Task: estimate the PBEsol result for Pt3Zn3Sn2 (Pmm2).
Answer: formation energy -0.30 eV/atom

Task: estimate the r²SCAN result for OsPb (P213).
Answer: formation energy 1.09 eV/atom

Task: estimate the PBEsol result for Co3NiIn2 (Amm2).
Answer: formation energy 0.14 eV/atom

Task: estimate the MACE-MPA-0 (machine-learned potential) result for Ca2ScBiO6 (P4/mmm).
Answer: formation energy -2.38 eV/atom

Q: What does PET-MAD-S 1.6 (machine-learned potential) give for BiSb3Se2Te4 (Cm)?
A: The formation energy is -0.22 eV/atom.

Task: estimate the r2SCAN+D3(BJ)-ATM+SOC result for In2AlPAs2 (Imm2) (remark: doubtful: it includes the strain energy of another functional's geometry).
Answer: formation energy -0.44 eV/atom

Task: estimate the RPBE result for CdHgTe2 (P-4m2).
Answer: formation energy -0.29 eV/atom

When PtGe (Pnma) is measured, the formation enthalpy is -91 kJ/mol, or -0.47 eV per atom (by direct synthesis calorimetry).
Q: What does MS2 give for MnP-type PtGe (Pnma) (remark: doubtful: it includes the strain energy of another functional's geometry)?
A: The formation energy is -0.48 eV/atom.

Task: estimate the PET-OMAD-S (machine-learned potential) result for PbSn (R-3m) (started as CuPt type).
Answer: formation energy 0.00 eV/atom

Task: estimate the r²SCAN result for SrPbZrHfO6 (I-4) (remark: doubtful: it includes the strain energy of another functional's geometry).
Answer: formation energy -3.24 eV/atom

When AuAl2 (Fm-3m) is measured, the formation enthalpy is -30.2 kcal/mol (298 K).
Q: What does PET-OMAD-S (machine-learned potential) give for purple plague (AuAl2) (Fm-3m)?
A: The formation energy is -0.44 eV/atom.

Task: estimate the LDA result for CdGeNP (P3m1) (remark: doubtful: it includes the strain energy of another functional's geometry).
Answer: formation energy 0.04 eV/atom

Q: What does PBE give for ordered Ta1.5Nb0.5Se5 (P4mm)?
A: The formation energy is -0.28 eV/atom.

Task: estimate the LAK result for HfNbB4 (P6/mmm).
Answer: formation energy -0.86 eV/atom

Task: estimate the PBEsol result for BaCaW2S6 (P4/mmm).
Answer: formation energy -0.94 eV/atom

Q: What does PET-OMat-S (machine-learned potential) give for CoPdTe4 (P2/m)?
A: The formation energy is -0.28 eV/atom.

Q: What does PBEsol give for ordered Mg0.5Hg0.5Se (P63mc) (remark: doubtful: it includes the strain energy of another functional's geometry)?
A: The formation energy is -0.70 eV/atom.

Task: estimate the PBE result for a 2D slab of WSTe.
Answer: formation energy -0.37 eV/atom

Task: estimate the PBE result for Ta2Ir3Pt3B2 (P4mm).
Answer: formation energy -0.26 eV/atom

Task: estimate the MACE-MPA-0 (machine-learned potential) result for Pb3Hf2SnO9 (P3m1).
Answer: formation energy -2.34 eV/atom

In experiments on VO2 (tetragonal, P42/mnm), the formation enthalpy is -713 kJ/mol.
Q: What does PBEsol give for rutile VO2 (P42/mnm) (spins ferromagnetic)?
A: The formation energy is -2.47 eV/atom.

Q: What does PBEsol give for Sc5InN6 (P4/mmm)?
A: The formation energy is -1.70 eV/atom.

Q: What does PBE+D3 give for In2Al5P2As5 (R3m)?
A: The formation energy is -0.44 eV/atom.

Q: What does r²SCAN give for SrPd2Ge2 (I4/mmm)?
A: The formation energy is -0.74 eV/atom.